Calculated properties

According to PBEsol, KLiPtF₆ (space group P312, No. 149) has a shear modulus (Hill average) of 12.45 GPa, a Young's modulus (Hill average) of 32.49 GPa, an elastic constant C11 of 45.85 GPa, an elastic constant C12 of 20.18 GPa and an elastic constant C13 of 19.72 GPa.
According to SevenNet-0 (machine-learned potential), NbRu2Al (space group Fm-3m) (+0.8% uniaxial strain along [001]) has an energy relative to the unstrained cell of 0.406 meV/atom and a uniaxial stress, positive in tension of 1.087 GPa.
At the MGGAC level, Mg2Zn2CdS5 (space group Cm) shows a mean electron effective mass of 0.26 electron masses.
According to DD-r2SCANH, GeBiTe₂Se (space group C2, No. 5) (+1% biaxial strain in (001), no Poisson relaxation) has a theoretical smallest direct gap of 0.816 eV.
At the PBEsol level, La₄Pd₂Zn₂BC (space group I4/mmm, No. 139) (uniaxial strain ∥ [100]: +2.4%, transverse dimensions constant) shows a density of states within about 0.2 eV of the Fermi level of 0.672 states/eV per atom, an energy relative to the unstrained cell of 3.884 meV/atom and a uniaxial stress, positive in tension of 2.275 GPa.
According to HSE06, α-V2O5 (space group Pmmn) (+4.5% uniaxial strain along [010], other dimensions held) (remark: doubtful: it relaxed to a cell whose proportions differ from the given one's by over 8%) has a theoretical band gap of 3.75 eV. When unstrained V2O5 (Pmmn) is measured, the band gap is 2.06 eV (powder, diffuse reflectance).
At the r²SCAN level, InAlAsSb (space group P222₁, No. 17) shows a theoretical band gap of 0.58 eV.
According to HSEsol+SOC, BaGeF6 (space group R-3) has a theoretical band gap of 8.89 eV.
According to rVV10, HfTiSe₂Te₂ (space group P2/m, No. 10) (uniaxially strained by -1% along [010]) (remark: without LO-TO splitting) has a highest zone-center phonon frequency of 232 cm⁻¹.
According to PBEsol, Sr₄Zn (space group I4/m, No. 87) has a bulk modulus of 15 GPa.
According to MACE-MPA-0 (machine-learned potential), LiBaGaSb₂ (space group I4̄m2, No. 119) has a lowest optical phonon at the zone centre (negative if imaginary) of 53.61 cm⁻¹.
According to SevenNet-l3i5+D3(BJ) (machine-learned potential), LiRuF6 (space group P312) (+1.2% biaxial strain in the (0001) plane) has a lowest optical phonon at the zone centre (negative if imaginary) of 109.6 cm⁻¹.